{"formula": "Cd₂Mg₂Cs₄Sb₃As", "sg": "Fmm2", "case": "at 1.5 GPa", "xc": "HSE06", "a [Å]": 9.557, "unit cell dimension b [Å]": 9.586, "lattice parameter c [Å]": 17.48, "volumetric mass density [g/cc]": 5.164, "nearest-neighbor distance averaged over all atoms [Å]": 3.116}
{"formula": "PdTi₅", "sg": "P4/mmm", "xc": "r²SCAN", "a [Å]": 2.919, "lattice parameter c [Å]": 11.78, "volumetric mass density [g/cc]": 5.723, "nearest-neighbor distance averaged over all atoms [Å]": 2.820, "d_min(Pd–first shell) [Å]": 2.773, "longest Pd–neighbour distance in the first coordination sphere [Å]": 2.919}
{"formula": "ordered WS₁.₅Se₀.₅", "sg": "R3m", "case": "R3m ordering, 20% unlike pairs", "xc": "r²SCAN+D3(BJ)", "a [Å]": 3.200, "lattice parameter c [Å]": 75.39, "volumetric mass density [g/cc]": 8.088, "nearest-neighbor distance averaged over all atoms [Å]": 2.426}
{"formula": "In₇P₂As₃Sb₂", "sg": "R3m", "xc": "r²SCAN", "a [Å]": 4.368, "lattice parameter c [Å]": 75.11, "volumetric mass density [g/cc]": 5.356, "nearest-neighbor distance averaged over all atoms [Å]": 2.636, "d_min(Sb–first shell) [Å]": 2.754, "longest Sb–neighbour distance in the first coordination sphere [Å]": 2.833}
{"formula": "C₃H₁₂GaN", "sg": "R3m", "xc": "HSE06+D3", "a [Å]": 9.128, "lattice parameter c [Å]": 6.603, "volumetric mass density [g/cc]": 1.379, "nearest-neighbor distance averaged over all atoms [Å]": 1.225, "measured": "a = 9.297, c = 6.665 Å (150 K, diffraction)"}
{"formula": "CrB-type YGe", "sg": "Cmcm", "xc": "r²SCAN", "a [Å]": 4.280, "unit cell dimension b [Å]": 10.73, "lattice parameter c [Å]": 3.958, "volumetric mass density [g/cc]": 5.900, "nearest-neighbor distance averaged over all atoms [Å]": 2.829, "measured": "a = 4.262, b = 10.694, c = 3.941 Å (powder, diffraction, on the paper's own axes)"}
{"formula": "AgCu2GaTe4", "sg": "I-42m", "xc": "r²SCAN", "a [Å]": 6.101, "lattice parameter c [Å]": 11.83, "volumetric mass density [g/cc]": 6.147, "nearest-neighbor distance averaged over all atoms [Å]": 2.585, "d_min(Te–first shell) [Å]": 2.553, "longest Te–neighbour distance in the first coordination sphere [Å]": 2.729}
{"formula": "beta-ZnCePO", "case": "(101̄0)-plane biaxial strain: -0.75%", "xc": "GGA-PBEsol", "a [Å]": 3.939, "lattice parameter c [Å]": 30.22, "volumetric mass density [g/cc]": 6.235, "nearest-neighbor distance averaged over all atoms [Å]": 2.345, "d_min(P–first shell) [Å]": 2.375, "longest P–neighbour distance in the first coordination sphere [Å]": 2.496, "measured": "unstrained ZnCePO (R-3m): a = 4.012, c = 31.21 Å"}
{"formula": "XeC₂O₄F₂", "sg": "C2/m", "case": "(100)-plane biaxial strain: -1.5%", "xc": "rVV10", "a [Å]": 6.363, "unit cell dimension b [Å]": 9.887, "lattice parameter c [Å]": 4.742, "volumetric mass density [g/cc]": 2.868, "nearest-neighbor distance averaged over all atoms [Å]": 1.467, "d_min(Xe–first shell) [Å]": 2.057}
{"formula": "ZrBr₂Cl", "sg": "Amm2", "xc": "HSE06+D3", "a [Å]": 6.232, "unit cell dimension b [Å]": 11.74, "lattice parameter c [Å]": 6.936, "volumetric mass density [g/cc]": 3.748, "nearest-neighbor distance averaged over all atoms [Å]": 2.609}
{"formula": "scheelite-type WBaO₄", "sg": "I4₁/a", "xc": "HSE06", "a [Å]": 5.659, "lattice parameter c [Å]": 12.72, "volumetric mass density [g/cc]": 6.281, "nearest-neighbor distance averaged over all atoms [Å]": 1.945, "measured": "a = 5.61, c = 12.71 Å, density = 6.4 g/cm³ (tetragonal)"}
{"formula": "Zn₃CdMg₃O₇", "sg": "R3m", "xc": "r²SCAN", "a [Å]": 3.260, "lattice parameter c [Å]": 56.70, "volumetric mass density [g/cc]": 4.710, "nearest-neighbor distance averaged over all atoms [Å]": 1.979}
{"formula": "Fe₂VScC", "sg": "P4/mmm", "xc": "GGA-PBEsol", "a [Å]": 3.823, "lattice parameter c [Å]": 3.944, "average V-site bond length (2 nearest neighbors) [Å]": 1.972}
{"formula": "C₁₀H₂F₄O₂S", "sg": "P1̄", "xc": "r²SCAN+D3(BJ)", "a [Å]": 5.641, "unit cell dimension b [Å]": 8.063, "lattice parameter c [Å]": 10.75, "volumetric mass density [g/cc]": 1.979, "nearest-neighbor distance averaged over all atoms [Å]": 1.309, "d_min(S–first shell) [Å]": 1.714, "measured": "a = 5.802 Å (single crystal, 120 K, single-crystal X-ray diffraction, on the paper's own axes)"}
{"formula": "WMoSb₃", "sg": "Cm", "case": "at 2 GPa", "xc": "r²SCAN", "a [Å]": 14.53, "unit cell dimension b [Å]": 3.390, "lattice parameter c [Å]": 10.44, "volumetric mass density [g/cc]": 10.22, "nearest-neighbor distance averaged over all atoms [Å]": 2.714, "d_min(W–first shell) [Å]": 2.688}
{"formula": "BiSn₄Ga₂As", "sg": "Aem2", "xc": "r²SCAN", "a [Å]": 8.955, "unit cell dimension b [Å]": 8.903, "lattice parameter c [Å]": 12.64, "volumetric mass density [g/cc]": 5.921, "nearest-neighbor distance averaged over all atoms [Å]": 2.691, "d_min(Ga–first shell) [Å]": 2.626}
{"formula": "1T-NbTe₂", "case": "uniaxial [112̄0] strain of -0.8%", "xc": "r²SCAN+D3(BJ)", "a [Å]": 3.686, "lattice parameter c [Å]": 6.878, "volumetric mass density [g/cc]": 7.179, "nearest-neighbor distance averaged over all atoms [Å]": 2.793, "d_min(Nb–first shell) [Å]": 2.793, "longest Nb–neighbour distance in the first coordination sphere [Å]": 2.797, "measured": "NbTe2 (P-3m1): a = 3.66 Å (nanostructure); unstrained NbTe2 (C2/m): density = 7.6 g/cm³"}
{"formula": "Bi₂MgBa", "sg": "I4/mmm", "xc": "GGA-PBEsol", "a [Å]": 4.649, "lattice parameter c [Å]": 24.51, "volumetric mass density [g/cc]": 7.269, "nearest-neighbor distance averaged over all atoms [Å]": 3.209}
{"formula": "LaIBr", "sg": "P2₁/m", "xc": "rVV10", "a [Å]": 7.187, "unit cell dimension b [Å]": 4.241, "lattice parameter c [Å]": 7.308, "volumetric mass density [g/cc]": 5.155, "nearest-neighbor distance averaged over all atoms [Å]": 3.133, "β angle of the conventional unit cell [deg]": 90.65}
{"formula": "Bi₂PtPdO₈", "sg": "P2/m", "case": "(100)-plane biaxial strain: -1%", "xc": "GGA-PBEsol", "a [Å]": 4.858, "unit cell dimension b [Å]": 6.603, "lattice parameter c [Å]": 4.795, "volumetric mass density [g/cc]": 9.151, "nearest-neighbor distance averaged over all atoms [Å]": 2.027, "d_min(O–first shell) [Å]": 1.967}
{"formula": "WNiO₄", "sg": "P2/c", "case": "uniaxial [010] strain of +3%", "xc": "HSE06", "a [Å]": 4.565, "unit cell dimension b [Å]": 5.844, "lattice parameter c [Å]": 4.883, "volumetric mass density [g/cc]": 7.815, "nearest-neighbor distance averaged over all atoms [Å]": 1.871, "d_min(O–first shell) [Å]": 1.797, "measured": "WNiO4 (monoclinic wolframite, P2/c): a = 4.599, c = 4.907 Å (diffraction, on the paper's own axes)"}
{"formula": "β-Li₃N", "sg": "P6₃/mmc", "xc": "HSE06", "a [Å]": 3.506, "lattice parameter c [Å]": 6.248, "volumetric mass density [g/cc]": 1.739, "nearest-neighbor distance averaged over all atoms [Å]": 2.037, "d_min(N–first shell) [Å]": 2.024, "longest N–neighbour distance in the first coordination sphere [Å]": 2.292, "measured": "a = 3.562, c = 6.336 Å (293 K, powder X-ray diffraction); Li3N (P6/mmm): density = 1.3 g/cm³"}
{"formula": "ordered In₀.₇₅Ga₀.₂₅N", "sg": "P3m1", "xc": "r²SCAN", "a [Å]": 3.459, "lattice parameter c [Å]": 11.26, "volumetric mass density [g/cc]": 6.691, "nearest-neighbor distance averaged over all atoms [Å]": 2.077}
{"formula": "MnCuTl₂Cl₆", "sg": "C2/m", "case": "parallel spin alignment", "xc": "GGA-PBEsol", "a [Å]": 11.77, "unit cell dimension b [Å]": 6.803, "lattice parameter c [Å]": 6.803, "volumetric mass density [g/cc]": 5.531, "nearest-neighbor distance averaged over all atoms [Å]": 2.589}
{"formula": "Cd2SnSe3S", "sg": "Cm", "case": "+2.4% uniaxial strain along [001]", "xc": "HSE06", "a [Å]": 8.662, "unit cell dimension b [Å]": 8.482, "lattice parameter c [Å]": 7.156, "volumetric mass density [g/cc]": 4.875, "nearest-neighbor distance averaged over all atoms [Å]": 2.510, "d_min(Cd–first shell) [Å]": 2.567}
{"formula": "C₄H₁₂Si", "sg": "Pnma", "case": "at 4 GPa", "xc": "HSE06+D3", "a [Å]": 11.93, "unit cell dimension b [Å]": 7.201, "lattice parameter c [Å]": 5.756, "volumetric mass density [g/cc]": 1.185, "nearest-neighbor distance averaged over all atoms [Å]": 1.132, "d_min(C–first shell) [Å]": 1.085, "measured": "C4H12Si (Pnma): a = 13.131, b = 8.198, c = 6.329 Å (single crystal, 100 K, single-crystal X-ray diffraction, on the paper's own axes)"}
{"formula": "Ga₂AlCu₄BS₈", "sg": "C2", "case": "(001)-plane biaxial strain: -0.5%", "xc": "HSE06", "a [Å]": 7.407, "unit cell dimension b [Å]": 10.08, "lattice parameter c [Å]": 7.491, "volumetric mass density [g/cc]": 4.085, "nearest-neighbor distance averaged over all atoms [Å]": 2.165, "d_min(B–first shell) [Å]": 1.959}
{"formula": "MnCo2Ni4Pt", "sg": "Fmm2", "xc": "r²SCAN", "a [Å]": 5.077, "unit cell dimension b [Å]": 8.288, "lattice parameter c [Å]": 8.885, "volumetric mass density [g/cc]": 10.71, "nearest-neighbor distance averaged over all atoms [Å]": 2.511}
{"formula": "Cu3AsTe4", "sg": "Pmn21", "case": "-1.5% biaxial strain in the (001) plane", "xc": "r²SCAN", "a [Å]": 8.294, "unit cell dimension b [Å]": 7.122, "lattice parameter c [Å]": 7.024, "volumetric mass density [g/cc]": 6.211, "nearest-neighbor distance averaged over all atoms [Å]": 2.537, "d_min(Te–first shell) [Å]": 2.512}
{"formula": "Ni3CuInBi", "sg": "P-6m2", "xc": "r²SCAN", "a [Å]": 4.389, "lattice parameter c [Å]": 5.319, "volumetric mass density [g/cc]": 10.54, "nearest-neighbor distance averaged over all atoms [Å]": 2.541}
{"formula": "NiTaB", "sg": "Cmcm", "xc": "r²SCAN", "a [Å]": 3.265, "unit cell dimension b [Å]": 13.21, "lattice parameter c [Å]": 3.053, "volumetric mass density [g/cc]": 12.63, "nearest-neighbor distance averaged over all atoms [Å]": 2.136, "d_min(B–first shell) [Å]": 1.791}
{"formula": "YSc₃N₂", "sg": "P6₃/mmc", "case": "(0001)-plane biaxial strain: +2.4%", "xc": "r²SCAN", "a [Å]": 3.323, "lattice parameter c [Å]": 22.03, "volumetric mass density [g/cc]": 3.969, "nearest-neighbor distance averaged over all atoms [Å]": 2.429, "d_min(N–first shell) [Å]": 2.230, "longest N–neighbour distance in the first coordination sphere [Å]": 2.331}